Calculated properties

MACE-MPA-0 (machine-learned potential) run on CaFeOS (space group #36) (remark: doubtful: it relaxed to a cell whose proportions differ from the given one's by over 8%) finished: volume = 18.2 Å³ per atom; vs experiment: CaFeOS (P63mc): volume = 17.29 Å³/atom (293 K, diffraction)
PBEsol run on Pt₂RhZn (space group #65) finished: transverse speed of sound in a polycrystal = 2.538 km/s, elastic Debye temperature = 349.7 K
vdW-DF-cx run on GaNb₂Ti (space group #123) finished: density of states within about 0.2 eV of the Fermi level = 0.982 states/eV per atom
r2SCAN run on Al₅W₃ (space group #47) finished: volume = 15.0 Å³ per atom
PBEsol run on GeO₂ (space group #14) finished: formation energy = -1.65 eV per atom; vs experiment: GeO2 (hexagonal, P3121): formation enthalpy = -132.2 kcal/mol (298 K)
r2SCAN run on Br₃ClCs₂F₂Se (space group #42) finished: highest zone-centre vibration of the computed cell = 449.1 cm⁻¹
PBEsol run on AlNi₂Si (space group #225), constrained to the Ru₂AlSi lattice finished: lowest optical phonon at the zone centre (negative if imaginary) = 81.47 cm⁻¹
HLE16 run on GeSi₄Sn (space group #119), under biaxial strain of -1.5% in the (001) plane finished: computed band gap = 1.04 eV